First-principles data

With DFT-PBEsol, we obtain for TaSi4C5 (R3m) a volume of 11 Å³ per atom.
Calculations on ordered CdS0.5Te0.5 (Cm) (+3% equibiaxial strain in (010)) with PET-OMAD-S+D3(BJ) (machine-learned potential) yield a volume of 29 Å³ per atom.
Calculations on SrBaRu2O6 (Fm-3m) (-4.5% biaxial strain in the (001) plane) with DFT-PBE yield a volume of 12 Å³ per atom.
With PET-OMat-S (machine-learned potential), we obtain for InGa2As3 (Imm2) (1 GPa) a volume of 25 Å³ per atom.
With PET-OMAD-S (machine-learned potential), we obtain for YReOs2Si2 (Cmmm) (at 4.5 GPa) a volume of 16 Å³ per atom.
Calculations on GaAlPSb (R3m) (+3% equibiaxial strain in (10-10)) with PET-OMat-S (machine-learned potential) yield a volume of 26 Å³ per atom.
Calculations on β-Ge3N4 (P63/m) with PET-MAD-S 1.6 (machine-learned potential) yield a volume of 12 Å³ per atom.
Calculations on SOD-MgO (-1% equibiaxial strain in (001)) with rigid-ion Morse (force field) yield a volume of 15 Å³ per atom. Measurements on unstrained MgO (Fm-3m) find a volume of 9.34 Å³/atom (diffraction).
With AM05, we obtain for NbPtSi2 (Pmmm) a volume of 14 Å³ per atom.
Calculations on In3Cu5O4 (C2/m) (at 10 GPa) with DFT-PBE yield a volume of 14 Å³ per atom.
Calculations on MnCu2O3 (Pmmn) with PBE+U yield a volume of 11 Å³ per atom.
With EAM (force field), we obtain for W4Mo3 (Fmm2) (ε_[010] = -2%, uniaxial) a volume of 16 Å³ per atom.
With DFT-PBEsol, we obtain for Ge3SeTe2 (C2/m) (4 GPa) a volume of 23 Å³ per atom.
With DFT-PBEsol, we obtain for rutile HfO2 (P4_2/mnm) a volume of 12 Å³ per atom. Measurements on HfO2 (P21/c) find a volume of 11.53 Å³/atom (diffraction).
Calculations on o-ZrRuP (ε_[001] = +0.5%, uniaxial) with DFT-PBEsol yield a volume of 15 Å³ per atom.
Calculations on rock-salt ZnS with DFT-PBE yield a volume of 17 Å³ per atom. In the lab, ZnS (10-layer polytype, P63mc) shows a volume of 19.76 Å³/atom (diffraction).
Calculations on Ba (Im-3m) with SevenNet-0 (machine-learned potential) yield a volume of 60 Å³ per atom. When it is measured, the volume is 63.44 Å³/atom (300 K, diffraction).
Calculations on InGaAsSb (Pmm2) (at 6 GPa) with PET-OMat-S (machine-learned potential) yield a volume of 27 Å³ per atom.
Calculations on Mg7MnAs4 (P-42m) with MACE-MPA-0 (machine-learned potential) yield a volume of 23 Å³ per atom.
Calculations on ordered Ta0.5Nb0.5N (C2/m) with DFT-r2SCAN yield a volume of 11 Å³ per atom.
With PET-MAD-S 1.6 (machine-learned potential), we obtain for ordered Ta0.5Nb0.5C (P-6) (4 GPa) a volume of 12 Å³ per atom.
With r2SCAN+rVV10, we obtain for FeI2 (P-3m1) a volume of 31 Å³ per atom.
Calculations on HfSnS4 (P-4m2) (3 GPa) with DFT-PBEsol yield a volume of 20 Å³ per atom.
Calculations on AgAuSn (I4/mmm) with DFT-PBEsol yield a volume of 20 Å³ per atom.
With RPBE, we obtain for GeSi3 (P3m1) (-2.4% biaxial strain in the (0001) plane) a volume of 21 Å³ per atom.
Calculations on SrVSb2 (I4/mmm) (+1% equibiaxial strain in (110)) with DFT-PBEsol yield a volume of 26 Å³ per atom.
Calculations on Ga4AlAs5 (R3m) with PBE+D3(BJ) yield a volume of 23 Å³ per atom.
With DFT-PBEsol, we obtain for MgCa2TeO6 (Fm-3m) a volume of 12 Å³ per atom.
With DFT-PBEsol, we obtain for beta-tin Si (I41/amd) (+1.5% uniaxial strain along [110]) a volume of 15 Å³ per atom. In the lab, unstrained Si (Fd-3m) shows a volume of 20.02 Å³/atom (298 K, diffraction).
Calculations on GeSc2Se2Te2 (Imm2) with DFT-r2SCAN yield a volume of 26 Å³ per atom.
Calculations on Sr2MoCrO6 (P4/mmm) (-1% equibiaxial strain in (001)) with DFT (LDA) (remark: not the ground state) yield a volume of 11 Å³ per atom.
Calculations on Ag2Ga (P-62m) (6 GPa) with MACE-MPA-0 (machine-learned potential) yield a volume of 16 Å³ per atom.